Simulation summary

When CrVLa2O6 (P4/mmm) is calculated with DFT (r2SCAN), the magnetization M is 0.50 Bohr magnetons per atom.
We ran PBE+U on Fe2Ca3Ge4O14 (P321) and found that its magnetization M is 0.00 Bohr magnetons per atom.
Experimentally, Fe3Y (R-3m) has a net moment of 1.33 μB/atom (at 2 K, by SQUID magnetometry, on a polycrystal). When Fe3Y (R-3m) is calculated with DFT-PBE, the magnetization M is 1.38 Bohr magnetons per atom.
When Fe5CoSi5 (C2/m) is calculated with DFT-PBE, the magnetization M is 0.51 Bohr magnetons per atom.
In experiments on FeF2 (amorphous), the saturation moment per atom is 1.3 μB (film, approximate; saturated at high field, below 21 K, magnetization). When rutile iron(II) fluoride (+2% (001) biaxial strain, out-of-plane dimension fixed) is calculated with hybrid DFT (HSE06), the magnetization M is 0.00 Bohr magnetons per atom.
We ran DFT (r2SCAN) on Mg3CoCr8O16 (Cm) and found that its magnetization M is 0.11 Bohr magnetons per atom.
When Ni6FeMn (P4/mmm) (biaxial ε∥ = +1.6%, (001) plane) is calculated with DFT-PBE, the magnetization M is 1.24 Bohr magnetons per atom.
We ran DFT (r2SCAN) on MgCr4Se8 (R3m) and found that its magnetization M is 0.78 Bohr magnetons per atom.
We ran r²SCAN+rVV10 on Co3NiSiPb (P3m1) (-1% uniaxial strain along [0001]) and found that its magnetization M is 0.61 Bohr magnetons per atom.
We ran WC on MnCoLuO4 (R3m) (-4.5% (0001) biaxial strain, out-of-plane dimension fixed) and found that its magnetization M is 0.95 Bohr magnetons per atom.
We ran MS2 on MnTi2O4 (Fd-3m) and found that its magnetization M is 0.43 Bohr magnetons per atom.
We ran optB86b-vdW on Fe2Sr3O5 (Immm) (biaxial ε∥ = +1%, (001) plane) (remark: doubtful) and found that its magnetization M is 0.50 Bohr magnetons per atom.
Experiment gives unstrained CrBr3 (rhombohedral layered, R-3) a saturation moment per atom of 0.769 μB (single crystal, 2 K, SQUID magnetometry). When rhombohedral chromium tribromide (-1% uniaxial deformation along [1-100]) is calculated with rev-vdW-DF2, the magnetization M is 0.75 Bohr magnetons per atom.
We ran DFT-PBE on Fe2CuSr3O6 (P4/mmm) (+1.5% uniaxial deformation along [100]) and found that its magnetization M is 0.56 Bohr magnetons per atom.
When NiAu2Fe (P4/mmm) is calculated with DFT-PBE (remark: not the ground state), the magnetization M is 0.94 Bohr magnetons per atom.
We ran PW91 on Bi2MnCa (P4/nmm) (sheared by +4.5% between the [110] and [001] axes) (remark: not the ground state) and found that its magnetization M is 1.04 Bohr magnetons per atom.